1. Ga2SbI (space group P3m1): DFT (r2SCAN) (remark: doubtful: it includes the strain energy of another functional's geometry) formation energy from the elements -0.10 eV per atom
2. Hf2ZrCN2 (space group Imm2): PET-OMat-S (machine-learned potential) formation energy from the elements -1.58 eV per atom
3. Ba2SrCaTi4O12 (space group I4/mmm), under biaxial strain of -1% in the (110) plane: PET-OMat-S (machine-learned potential) V/N 12.4 Å3/atom
4. Nb6CN5 (space group P2/m): revPBE V/N 11.1 Å3/atom
5. wurtzite BeS (space group P63mc), 5 GPa: DFT (PBE) a 3.383 angstrom, unit-cell edge length c 5.579 angstrom, crystallographic density Dx 2.467 g/cm³, average nearest-neighbor distance ⟨dNN⟩ 2.076 angstrom, minimum first-shell coordination distance d_min of S 2.076 angstrom, longest center-to-vertex distance in the S coordination polyhedron 2.085 angstrom; vs measured: BeS (ZnS type, F-43m) at ambient pressure: density 2.36 g/cm³
6. rhombohedral perovskite LaAlO3: HSE06@PBE theoretical min. direct gap 5.878 eV; vs measured: band gap 5.6 eV (single crystal, optical measurement)
7. Hf2ZrGeO8 (space group C2/m): DFT (PBE) V/N 10.9 Å3/atom
8. BaCaTi2O6 (space group P4mm): DFT (PBE) theoretical min. direct gap 2.342 eV
9. NiCuZn2 (space group Pmmm), under biaxial strain of +1.2% in the (010) plane: vdW-DF-cx (remark: without LO-TO splitting) ω_max(Γ) 260 cm⁻¹
10. Ti7Nb (space group Im-3m): DFT (PBE) frequency of the lowest Γ-point optical mode (negative values denote imaginary frequencies) -136.4 cm⁻¹
11. ordered Sc0.5Ga0.5N (space group R-3m), in the unit cell of ScAlN2: DFT (PBEsol) frequency of the lowest Γ-point optical mode (negative values denote imaginary frequencies) 157.3 cm⁻¹
12. ordered In0.75Ga0.25Se (space group P3m1): PBEsol+D3 frequency of the lowest Γ-point optical mode (negative values denote imaginary frequencies) 23.40 cm⁻¹
13. Ta6WB7 (space group C2/m), in the unit cell of Ta6WC7: DFT (r2SCAN) average DOS within approximately ±0.4 eV of the Fermi level 0.196 states/eV per atom
14. Sb2Se2Te, sheet, +2.25% biaxial strain in its plane: DFT (PBEsol) electron effective mass m* 0.10 m0
15. Ga4SeS3 (space group Pm): DFT (PBEsol) theoretical min. direct gap 1.936 eV
16. LaNi3 (space group R-3m), under biaxial strain of +1% in the (0001) plane: AM05 (remark: doubtful) average DOS within approximately ±0.4 eV of the Fermi level 0.839 states/eV per atom
17. Nb (space group Im-3m), at 10 GPa: SevenNet-0 (machine-learned potential) V/N 17.4 Å3/atom; vs measured: Nb (Im-3m) at ambient pressure: volume 17.98 Å³/atom (diffraction)
18. AgZrS2 (space group R3m), in the unit cell of LiZrS2: DFT (r2SCAN) average DOS within approximately ±0.2 eV of the Fermi level 0.358 states/eV per atom, mean carrier speed at the Fermi energy 5.138 10⁵ m/s
19. TaWCSi (space group R3m): DFT (PBE) V/N 13.7 Å3/atom
20. W2CrO9 (space group P4/mmm), in the unit cell of W2MoO9: DFT (r2SCAN) net magnetization 0.00 μB per atom
21. Pb3Ge13 (space group P3m1): PET-OMat-S (machine-learned potential) bulk modulus K 46 GPa
22. V2H (space group I41/amd), under biaxial strain of -2% in the (001) plane: DFT (r2SCAN) average DOS within approximately ±0.4 eV of the Fermi level 0.651 states/eV per atom, half-trace of the in-plane stress tensor (compression negative) -8.499 GPa
23. Hf2CN (space group P2/m): DFT (r2SCAN) formation energy from the elements -1.66 eV per atom
24. Cd2Zn3S3Se2 (space group R3m): B3LYP theoretical min. direct gap 2.159 eV
25. MnNiSSe (space group Pmc21): DFT (PBEsol) net magnetization 0.75 μB per atom
26. InAlSb2 (space group R3m), at 8 GPa: GW (G₀W₀@PBE) theoretical energy band gap 1.25 eV
27. NbTaTi2Si4 (space group Pmmm): vdW-DF-cx average DOS within approximately ±0.2 eV of the Fermi level 0.455 states/eV per atom
28. ZrSiC2 (space group P3m1): RPBE formation energy from the elements -0.11 eV per atom
29. LiSi2 (space group P-3m1): DFT (PBEsol) V/N 18.0 Å3/atom
30. PbGeSi14 (space group P-4m2): PET-OMat-S (machine-learned potential) (remark: without LO-TO splitting) ω_max(Γ) 481 cm⁻¹
31. hcp Ti: DFT (PBEsol) V/N 16.8 Å3/atom; vs measured: volume 17.66 Å³/atom (diffraction)
32. InAl2N3 (space group P63mc), +1.12% shear strain between [1-100] and [0001]: HSE06@PBE theoretical min. direct gap 2.443 eV